DFT results

Within LDA, palladium disulfide (#164) is found to have a DOS within ~0.2 eV of E_F of 0.334 states/eV per atom and an E − E(Pbca) of 30.69 meV/atom.
Within r2SCAN+rVV10, CrZn3As2Cl2 (#35) (strained +6.75% in shear between [010] and [001]) is found to have a DOS within ~0.2 eV of E_F of 0.230 states/eV per atom, a spin polarisation in the vicinity of the Fermi level of 95.58 % and a max. atomic spin moment m_s of 3.455 Bohr magnetons.
La2TiRuO6 (#123) was studied in LDA, where its DOS within ~0.2 eV of E_F equals 0.293 states/eV per atom.
Within r2SCAN+rVV10, NbPtSe2Te2 (#10) is found to have a DOS within ~0.2 eV of E_F of 0.679 states/eV per atom.
ordered W0.5Mo0.5N (#164) (-1% strain applied along the [0001] axis) was studied in PBEsol, where its DOS within ~0.2 eV of E_F equals 0.427 states/eV per atom, its average electron speed at the Fermi level equals 7.470 10⁵ m/s, its energy difference ΔE with respect to the unstrained lattice equals 2.234 meV/atom and its uniaxial stress σ (positive in tension) equals -6.669 GPa.
HfVO4 (#65) (-1.5% strain applied along the [001] axis) was studied in PBE, where its DOS within ~0.2 eV of E_F equals 0.568 states/eV per atom, its spin polarisation in the vicinity of the Fermi level equals 100 %, its max. atomic spin moment m_s equals 1.030 Bohr magnetons, its energy difference ΔE with respect to the unstrained lattice equals 2.586 meV/atom and its uniaxial stress σ (positive in tension) equals -4.332 GPa.
PtNiAl2 (Pmn21) (-3% uniaxial strain along [010]) was studied in PBE, where its DOS within ~0.2 eV of E_F equals 0.342 states/eV per atom, its energy difference ΔE with respect to the unstrained lattice equals 4.952 meV/atom and its uniaxial stress σ (positive in tension) equals -3.563 GPa.
Within PBEsol, ordered FeSe0.25Te0.75 (#187) (remark: doubtful) is found to have a DOS within ~0.2 eV of E_F of 0.952 states/eV per atom.
ordered Ta0.5Nb0.5Si0.75Ge0.25 (#6) ((001) in-plane biaxial strain of +0.75%) was studied in TPSS, where its DOS within ~0.2 eV of E_F equals 0.410 states/eV per atom.
Within LDA, B2 ZnGd is found to have a DOS within ~0.2 eV of E_F of 1.055 states/eV per atom, an average electron speed at the Fermi level of 3.109 10⁵ m/s, a spin polarisation in the vicinity of the Fermi level of 2.75 % and a max. atomic spin moment m_s of 6.881 Bohr magnetons.
Within PBE+D3(BJ), CuZnCl4 (P-4m2) (-1.5% biaxial strain in the (001) plane) is found to have a DOS within ~0.2 eV of E_F of 0.601 states/eV per atom, a spin polarisation in the vicinity of the Fermi level of -44.13 %, a max. atomic spin moment m_s of 0.439 Bohr magnetons, an energy difference ΔE with respect to the unstrained lattice of 1.196 meV/atom and a ⟨σ_∥⟩ (tension positive) of -0.479 GPa.
LiIrAl2 (#225) was studied in rSCAN, where its DOS within ~0.2 eV of E_F equals 0.371 states/eV per atom and its average electron speed at the Fermi level equals 8.138 10⁵ m/s.
CaZn2 (#191) ((0001) in-plane biaxial strain of +1%) was studied in PBE, where its DOS within ~0.2 eV of E_F equals 0.663 states/eV per atom, its average electron speed at the Fermi level equals 5.676 10⁵ m/s and its ⟨σ_∥⟩ (tension positive) equals 0.745 GPa.
Within PBEsol, B1 vanadium carbide is found to have a DOS within ~0.2 eV of E_F of 0.553 states/eV per atom and an average electron speed at the Fermi level of 4.748 10⁵ m/s.
AgSn2 (#225) was studied in r²SCAN, where its DOS within ~0.2 eV of E_F equals 0.491 states/eV per atom, its C11 equals 78.08 GPa, its C12 equals 54.52 GPa and its C44 equals -1.45 GPa.
Within vdW-DF2, NbSnO4 (Cmmm) (at 9 GPa) is found to have a DOS within ~0.2 eV of E_F of 0.277 states/eV per atom.
ZrHfN2 (P4/mmm) was studied in PBE, where its DOS within ~0.2 eV of E_F equals 0.320 states/eV per atom, its average electron speed at the Fermi level equals 9.806 10⁵ m/s, its arithmetic mean of the Voigt and Reuss shear moduli equals 153.4 GPa, its VRH Young's modulus equals 384.6 GPa, its C11 equals 456.6 GPa and its C12 equals 206.5 GPa.
Within rev-vdW-DF2, α-AuO2F6 ((001) in-plane biaxial strain of +4.5%) (remark: doubtful: the average over energy may be far from the value at the Fermi level itself, and can even change the other way) is found to have a DOS within ~0.2 eV of E_F of 1.006 states/eV per atom.
GdPt4In (#216) was studied in r²SCAN, where its DOS within ~0.2 eV of E_F equals 0.513 states/eV per atom, its spin polarisation in the vicinity of the Fermi level equals 7.08 % and its max. atomic spin moment m_s equals 7.036 Bohr magnetons.
Within PBE, Ni2RhAl3 (#123) (constrained to the Ir2RhAl3 lattice) is found to have a DOS within ~0.2 eV of E_F of 0.438 states/eV per atom, a Drude plasma energy ħω_p averaged over directions of 5.464 eV, an unscreened plasma energy in the basal plane of 5.486 eV, an ω_p ∥ c of 5.421 eV, a direction-averaged ρλ of 10.49 10⁻¹⁶ Ω m² and a basal-plane ρλ of 10.50 10⁻¹⁶ Ω m².
Within LDA, hcp titanium is found to have a DOS within ~0.2 eV of E_F of 1.056 states/eV per atom.
BaNaSi4 (#10) was studied in PBE, where its DOS within ~0.2 eV of E_F equals 0.346 states/eV per atom.
CuWO3 (#221) was studied in PBE+U, where its DOS within ~0.2 eV of E_F equals 0.228 states/eV per atom.
NdS (Fm-3m) (+2% biaxial strain in the (001) plane) was studied in PBEsol, where its DOS within ~0.2 eV of E_F equals 7.367 states/eV per atom, its average electron speed at the Fermi level equals 0.364 10⁵ m/s, its spin polarisation in the vicinity of the Fermi level equals 96.34 % and its max. atomic spin moment m_s equals 3.463 Bohr magnetons.
Within PBE, AgCu2In (#6) is found to have a DOS within ~0.2 eV of E_F of 0.334 states/eV per atom.
Within LDA, NaSn2As2 (R-3m) (at 3 GPa) is found to have a DOS within ~0.2 eV of E_F of 0.318 states/eV per atom.
Within AM05, tungsten mononitride (#194) is found to have a DOS within ~0.2 eV of E_F of 0.306 states/eV per atom.
Within PBEsol, Mn3SnC (Pm-3m) (+1% biaxial strain in the (001) plane) is found to have a DOS within ~0.2 eV of E_F of 0.859 states/eV per atom, a spin polarisation in the vicinity of the Fermi level of -31.45 % and a max. atomic spin moment m_s of 1.169 Bohr magnetons. As measured, unstrained Mn3SnC (cubic antiperovskite, Pm-3m) has an ordered moment of 2.5 μB (for Mn, 6 K, neutron powder diffraction).
ThPb (#221) was studied in PBEsol, where its DOS within ~0.2 eV of E_F equals 1.693 states/eV per atom and its E − E(I41/amd) equals 52.68 meV/atom.
CrTi3ZrN5 (#107) ((001) in-plane biaxial strain of -2.4%) was studied in r2SCAN+rVV10, where its DOS within ~0.2 eV of E_F equals 0.333 states/eV per atom, its spin polarisation in the vicinity of the Fermi level equals -11.05 % and its max. atomic spin moment m_s equals 2.147 Bohr magnetons.
ordered Ba0.5Ca0.5CdO2 (#123) (constrained to the SrCaCd2O4 lattice) was studied in PBEsol, where its DOS within ~0.2 eV of E_F equals 0.111 states/eV per atom.
Within r²SCAN, RuCuCo (#44) (constrained to the RuIrCo lattice) is found to have a DOS within ~0.2 eV of E_F of 0.811 states/eV per atom, an average electron speed at the Fermi level of 3.180 10⁵ m/s, a spin polarisation in the vicinity of the Fermi level of -23.77 % and a max. atomic spin moment m_s of 2.045 Bohr magnetons.